At the r²SCAN level, BeHgGe2P4 in C2 shows a volume of 19.8 Å³ per atom.
According to BEEF-vdW, ZnSc$_2$CSn in P4/mmm, No. 123 has an energy of formation of -0.44 eV per atom.
At the DSH level, SrPtF$_6$ in Fm$\bar{3}$m, No. 225 ((001)-plane biaxial strain: +3%) shows a calculated band gap of 9.24 eV.
According to PET-MAD-S 1.6 (machine-learned potential), MgCdB$_4$ in Cm, No. 8 has an energy of formation of 0.13 eV per atom.
According to HSE06, AgTlCoCl$_4$ in I$\bar{4}$, No. 82 (up-up-down magnetic order) has a net moment of 0.14 μB per atom.
At the HSE06 level, UCo$_2$Ge$_2$ in I4/mmm, No. 139 (remark: doubtful) shows an energy of formation of -0.50 eV per atom.
At the LDA level, Sc2InS in R-3m (-1.5% uniaxial strain along [1-100]) shows a volume of 19.4 Å³ per atom.
According to r²SCAN-L, FeIr$_4$Cd$_3$ in P4/mmm, No. 123 has a calculated band gap of 0.00 eV.
At the PBEsol level, Au$_3$VTe$_4$ in P$\bar{4}$2m, No. 111 shows a volume of 25.9 Å³ per atom.
According to PBEsol, Nb$_4$ReMo in Cmmm, No. 65 (at 6 gigapascals) has a volume of 16.1 Å³ per atom.
According to r²SCAN, Pd$_7$Tl in Fm$\bar{3}$m, No. 225 (same cell size and shape as Pd$_7$Al) has a density of states within about 0.2 eV of the Fermi level of 1.246 states/eV per atom.
At the HSE06 level, BaCrS$_2$O$_8$ in R$\bar{3}$, No. 148 shows a net moment of 0.33 μB per atom.
According to r²SCAN+SOC, Zr$_6$AlCrO$_2$ in Amm2, No. 38 (at 2 gigapascals) has a density of states within about 0.2 eV of the Fermi level of 0.684 states/eV per atom.
At the WC level, HfCuPb in Pnma, No. 62 ((100)-plane biaxial strain: -1%) shows a density of states within about 0.4 eV of the Fermi level of 0.539 states/eV per atom.
At the HSE06 level, CaCu$_2$GeSe$_4$ in I$\bar{4}$, No. 82 shows a density of 4.638 g/cm³, a mean distance to the nearest neighbour of 2.463 Å, a lattice constant a of 5.764 Å, a lattice constant c of 11.97 Å and a mean distance from the Ca site to its 4 nearest neighbours of 2.803 Å.
According to AM05, Ta$_3$Ni in Pm$\bar{3}$n, No. 223 has a density of states within about 0.2 eV of the Fermi level of 0.980 states/eV per atom.
According to LDA, Al$_5$GaP$_5$As in Pmm2, No. 25 (remark: doubtful) has a mean electron mass of 0.32 electron masses.
According to optB88-vdW, Ag$_2$Cd$_2$InGa in Pm, No. 6 ((001)-plane biaxial strain: +2.4%) has a density of states within about 0.2 eV of the Fermi level of 0.327 states/eV per atom.
According to LDA, Fe$_2$NiAlC in P4/mmm, No. 123 has a density of states within about 0.2 eV of the Fermi level of 0.882 states/eV per atom, a spin polarisation near the Fermi level of -46.99 %, a shear modulus (Hill average) of 124.3 GPa, a Young's modulus (Hill average) of 321.2 GPa, an elastic constant C11 of 533.7 GPa and an elastic constant C12 of 153.6 GPa.
In the lab, TiGe2 (Fddd) shows a = 8.618, b = 5.037, c = 8.796 Å (powder XRD, on the paper's own axes). In the lab, unstrained TiGe2 (TiSi2 type, Fddd) shows a density of 6.69 g/cm³ (X-ray). At the r²SCAN level, C54 titanium digermanide (uniaxially strained by +1% along [100]) shows a lattice constant a of 5.095 Å, a lattice constant b of 8.623 Å, a lattice constant c of 8.710 Å, a density of 6.703 g/cm³, a mean distance to the nearest neighbour of 2.617 Å and a shortest distance from Ge to its first shell of neighbours of 2.617 Å.
According to AM05, Mg$_2$Cd$_3$S$_4$Se in I$\bar{4}$m2, No. 119 has an energy of formation of -0.89 eV per atom.
At the mBJ level, HfO2 in Pca21 (-2.25% uniaxial strain along [001]) (remark: doubtful) shows a mean electron mass of 2.11 electron masses.
According to PBEsol, Mo$_2$IrCo$_2$Pt$_3$ in Pmm2, No. 25 has a volume of 13.9 Å³ per atom.
According to PBEsol, MgCd$_3$SSe$_3$ in P3m1, No. 156 has a volume of 26.7 Å³ per atom.
At the rev-vdW-DF2 level, La$_2$PBr$_2$ in P$\bar{3}$m1, No. 164 shows a volume of 31.2 Å³ per atom.
At the r²SCAN level, La$_3$ZnO in Pm$\bar{3}$m, No. 221 shows a lattice constant a of 5.018 Å, a density of 6.548 g/cm³ and a mean distance to the nearest neighbour of 2.717 Å.
When UNi2 (P63/mmc) is measured, the formation enthalpy is -113.7 kJ/mol (295 K, solution calorimetry in liquid aluminium). According to PBEsol, UNi$_2$ in Cmcm, No. 63 has an energy of formation of -0.08 eV per atom.
According to r²SCAN, Ba$_3$Si$_2$Ge$_2$ in Immm, No. 71 (remark: without LO-TO splitting) has a top optical phonon of 379 cm⁻¹.
According to PBEsol, In$_2$Al$_2$NAs$_3$ in P3m1, No. 156 has an energy of formation of -0.17 eV per atom.
According to HSE06, Ba2LaRuO6 in R-3 has a net moment of 0.30 μB per atom.
According to vdW-DF-cx, Ni$_5$CuAl$_4$ in P4/mmm, No. 123 has a density of states within about 0.2 eV of the Fermi level of 0.459 states/eV per atom.
At the HSE06 level, CsNbI5Cl in P1 (on the lattice of RbNbI5Cl) shows a calculated smallest direct gap of 1.339 eV.